1. Ag7Cu2In3 (Pm), Sn-on-In substitution (SnIn) (12-fold site), 1 out of 9: vdW-DF2 (remark: doubtful: it includes the strain energy of another functional's geometry) substitution energy -0.13 eV
2. BaPt2Zn2 (I4/mmm): r2SCAN+SOC formation enthalpy -0.66 eV per atom
3. BiNbO4 (bismuth orthoniobate) (C2/c), (010) face, 16.8 Å thick layer: DFT (PBEsol) conduction band minimum below the vacuum level 4.86 eV
4. TlSnBr3 (R3c), Hg-on-Tl substitution (HgTl), 1 out of 6: HSE06 hybrid DFT calculated largest energy gap near the Fermi level 1.125 eV, calculated occupied-unoccupied gap 0.000 eV
5. ScNi2P2 (I4/mmm), (100) face, 7.4 Å thick layer: HSE06 hybrid DFT average DOS within approximately ±0.2 eV of the Fermi level 0.293 states/eV per atom
6. trirutile lithium hexafluorogermanate, (101) face, 8.1 Å thick layer: HSE06 hybrid DFT conduction band minimum below the vacuum level 1.72 eV
7. LiIrGa2 (Fm-3m), neutral Ga antisite on the Ir site (GaIr), 32-atom supercell: r2SCAN meta-GGA mean outward displacement of first-shell atoms from the defect site 0.077 Å, maximum host-atom displacement 0.077 Å
8. VRh (P4/mmm): rev-vdW-DF2 (remark: doubtful: it includes the strain energy of another functional's geometry) formation enthalpy -0.36 eV per atom
9. AgIn (P6/mmm), (10-10) face, 8.2 Å thick layer: HSE06 hybrid DFT (remark: doubtful) workfunction 4.04 eV
10. ε-indium(II) selenide (P-6m2), 2D slab, N = 3 layers: rev-vdW-DF2 conduction band minimum below the vacuum level 5.04 eV [lab value: InSe (layered, R3m): electron affinity = 4.45 eV (few layers)]
11. Mg4In4Sn (I4/mmm), (001) face, 4.4 Å thick layer: HSE06 hybrid DFT (remark: doubtful: it includes the strain energy of another functional's geometry) surface energy per unit area 0.57 J m-2
12. ZnIn3AsSe4 (P1), Ge-on-In substitution (GeIn) (site 2 of 3), 1 out of 12: vdW-DF-cx (remark: doubtful: the moment doesn't fit the electron count, so bands are partly filled on this k-mesh) total magnetic moment per cell 0.868 μB, maximum local spin moment 0.146 μB